r2SCAN+U run on Cr2Sr3O8 (No. 5) finished: Js = 0.13 T; vs lab value: Cr2Sr3O8 (monoclinic, orbitally ordered, C2/c): saturation moment per atom = 0.1515 μB (single crystal, in a saturating field, 1.5 K, pulsed high-field magnetisation)
r2SCAN meta-GGA run on SnCu2TlF8 (No. 2) finished: Js = 0.064 T
r2SCAN meta-GGA run on Mn12Ti (No. 115) finished: Js = 0.11 T, P(EF) = -8 %
r2SCAN meta-GGA run on ZnNi5Fe4 (No. 47) finished: Js = 1.50 T, P(EF) = -47 %